First-principles data

formula & symmetry & case & functional & remark & result & experiment \\
\hline
Li$_{2}$RaGeTe$_{4}$ & I$\bar{4}$2m, no. 121 & - & r²SCAN & - & electron effective mass m* 0.34 m0 & - \\
alpha-NiMoO$_{4}$ & C2/m, no. 12 & - & vdW-DF-cx+U & - & largest on-site spin moment 1.799 μ_B & ordered moment = 1.62 μB (for Ni, 1.5 K, neutron powder diffraction) \\
L12 MnNi$_{3}$ & - & - & PET-OMat-S (machine-learned potential) & - & volume per atom 11.2 Å^3/atom & volume = 11.60 Å³/atom (diffraction) \\
MgHg3S3Se & R3m & (11-20) surface, 4.2 Å film & r²SCAN & - & surface energy σ 0.25 J m⁻² & - \\
PtNiCu2Al6 & Cm & Mn substituting for Pt, 1 in 4 & HSE06 & - & D(E) averaged from about 0.4 eV below to about 0.4 eV above E$_{F}$ 0.194 states/eV per atom & - \\
PdPtGe (palladium platinum germanide) & I$\bar{4}$m2, no. 119 & (1 0 0) face, 4.0-Å-thick slab & LDA & - & calculated band gap 0.00 eV & - \\
BaCoF6 & R-3m & (11-20) surface, 10.9 Å film & PBEsol & - & magnetic moment per atom 0.12 μB per atom & - \\
Zr-Pt-Ni compound Zr$_{3}$Pt$_{2}$Ni & P2$_{1}$/m, no. 11 & - & HSE06 & doubtful: it includes the strain energy of another functional's geometry & ΔH$_{f}$ -0.98 eV atom⁻¹ & - \\
Au$_{3}$Al$_{3}$SeS$_{5}$ & Cm, no. 8 & - & r2SCAN+SOC & doubtful & orientationally averaged effective hole mass (harmonic average) 0.638 m0 & - \\
NaCuF$_{3}$ (sodium copper fluoride) & Pnma, no. 62 & (1 0 0) face, 5.6-Å-thick slab & r²SCAN & - & largest on-site spin moment 0.771 μ_B & - \\
LiGaO$_{2}$ (lithium gallium oxide) & I$\bar{4}$2d, no. 122 & (1 1 0) face, 6.3-Å-thick slab & PBEsol & - & calculated minimum direct band gap 2.736 eV & bulk LiGaO2 (orthorhombic, Pna21): band gap = 5.6 eV \\
Mn2IrAl & F-43m & (110) surface, 4.1 Å film & PBEsol & - & surface energy σ 2.56 J m⁻² & - \\